Simulation summary

Within DFT-LDA, Pt2Ag in Cmcm, no. 63 is found to have a density of states within about 0.4 eV of the Fermi energy of 1.068 states/eV per atom.
Within rev-vdW-DF2, HfVSnS6 in P3m1 (spins ferromagnetic) is found to have a maximum site-projected spin moment of 1.124 μ_B.
stannite Cu2ZnGeSe4 in I-42m was studied in SOGGA, where its volume equals 21.2 A^3/atom. Experimentally, it has a volume of 21.73 Å³/atom (diffraction).
Within DFT (PBEsol), YInHf2O7 in Imma, no. 74 (remark: doubtful: two programs disagree under PBEsol) is found to have a directionally averaged hole effective mass (harmonic mean) of 0.727 m_e.
CdHg2Zn2S5 in C2221, no. 20 was studied in HSE06 hybrid DFT, where its calculated band-gap energy equals 1.50 eV.
Within rev-vdW-DF2, AuBi2S3F in P21/m, no. 11 (remark: doubtful: it includes the strain energy of another functional's geometry) is found to have a formation energy from the elements of -0.65 eV per atom.
Cd5ZnS5Te in P3m1, no. 156 was studied in MACE-MPA-0 (machine-learned potential), where its volume equals 26.8 A^3/atom.
GePb11 in P31m, no. 157 was studied in PET-OMAD-S (machine-learned potential), where its second-order elastic constant C44 equals 8.21 GPa, its isotropic Poisson ratio (VRH) equals 0.352, its polycrystalline P-wave velocity equals 2.305 km s⁻¹, its transverse elastic wave velocity in the polycrystal equals 1.101 km s⁻¹ and its Debye temperature from elastic constants equals 108.1 K.
Within PET-OMat-S+D3(BJ) (machine-learned potential), La2SnBr2 in R-3m is found to have a volume of 34.9 A^3/atom.
Within DFT (PBEsol), Sc3CoIn3Ge2 in P-62m, no. 189 is found to have a second-order elastic constant C33 of 148.5 GPa, a second-order elastic constant C44 of 74.58 GPa, an isotropic Poisson ratio (VRH) of 0.245, a polycrystalline P-wave velocity of 5.083 km s⁻¹, a transverse elastic wave velocity in the polycrystal of 2.954 km s⁻¹ and a Debye temperature from elastic constants of 367.4 K.
Within DFT-LDA, La3Si2C2 in I4/mmm, no. 139 is found to have a formation energy from the elements of -0.32 eV per atom.
Within HSE06+D3, Bi2Si3Se9 in P63/m, no. 176 is found to have a calculated minimum direct band gap of 2.213 eV.
Within r2SCAN meta-GGA, ScTiCu2Si2 in P21/m is found to have a volume of 14.6 A^3/atom.
Sc2Ag2Cu2MgIn in P-4m2, no. 115 was studied in DFT-LDA, where its volume equals 16.7 A^3/atom.
Au2GeS3 in Imm2, no. 44 was studied in DFT (PBEsol), where its density of states within about 0.2 eV of the Fermi energy equals 0.254 states/eV per atom.
Mo3WTe8 in Imm2, no. 44 ((010) in-plane biaxial strain of +1.5%, no out-of-plane cell relaxation) was studied in r2SCAN+rVV10, where its average nearest-neighbor distance equals 2.735 angstrom, its d_min(Te–first shell) equals 2.734 angstrom and its first-shell Te bond distance (max.) equals 2.739 angstrom.
In3AsSb2 in P-3m1, no. 164 (33% unlike-species pairs, P-3m1 ordering) was studied in MACE-MPA-0 (machine-learned potential), where its volume equals 26.9 A^3/atom.
In3AlAs2Sb2 in P3m1, no. 156 was studied in r2SCAN+D3(BJ) (remark: doubtful: it includes the strain energy of another functional's geometry), where its formation energy from the elements equals -0.27 eV per atom.
ZrPd2Si3 in I4/mmm, no. 139 (cell parameters taken from ZrNi2Si3) was studied in r2SCAN meta-GGA, where its calculated band-gap energy equals 0.00 eV.
NbMoTe4 in P-3m1, no. 164 was studied in DFT-LDA, where its density of states within about 0.4 eV of the Fermi energy equals 0.478 states/eV per atom.
Within rev-vdW-DF2, TeOCl4 in I4/m (on the lattice of WOCl4) is found to have a B0 of 27 GPa.
ZrI2 in P-3m1, no. 164 was studied in PET-MAD-S 1.6 (machine-learned potential) (remark: doubtful: it includes the strain energy of another functional's geometry), where its ΔE (vs. R3m phase) equals 99.58 meV per atom.
Within MACE-MPA-0 (machine-learned potential), Cs2MnF2Cl4 in I4/mmm (remark: without LO-TO splitting) is found to have a highest optical phonon frequency at Γ of 576 cm-1.
SnC2O4 in C2/c, no. 15 ((001) in-plane biaxial strain of -1.5%, no out-of-plane cell relaxation) was studied in r2SCAN+rVV10 (remark: doubtful), where its directionally averaged hole effective mass (harmonic mean) equals 1.539 m_e.